Computed values

MnPtS2 (space group R-3m), spins alternating (0001) planes
functional: PBEsol
lattice constant a: 3.079 Å
lattice constant c: 21.73 Å
density: 8.771 g/cm³
mean distance to the nearest neighbour: 2.246 Å

MnWTi (space group I4mm, no. 107), +2% biaxial strain in the (110) plane
functional: r2SCAN
lattice constant a: 3.003 Å
lattice constant c: 9.597 Å
density: 11.01 g/cm³
mean distance to the nearest neighbour: 2.555 Å
shortest distance from Ti to its first shell of neighbours: 2.597 Å
longest distance from Ti to its first shell of neighbours: 3.248 Å

TiZr₂S₂Se₄ (space group P3m1, no. 156), -1% biaxial strain in the (0001) plane
functional: r2SCAN+D3(BJ)
lattice constant a: 3.635 Å
lattice constant c: 18.11 Å
density: 4.888 g/cm³
mean distance to the nearest neighbour: 2.594 Å
shortest distance from S to its first shell of neighbours: 2.556 Å
longest distance from S to its first shell of neighbours: 2.556 Å

C₆H₄BrNO (space group P2₁, no. 4), at 4 GPa
functional: HSE06+D3
lattice constant a: 6.539 Å
lattice constant b: 3.663 Å
lattice constant c: 11.32 Å
density: 2.386 g/cm³
mean distance to the nearest neighbour: 1.208 Å
shortest distance from C to its first shell of neighbours: 1.076 Å
expt.: C6H4BrNO (P21): a = 6.436, b = 3.837, c = 12.878 Å (single crystal, 100 K, single-crystal diffraction, on the paper's own axes)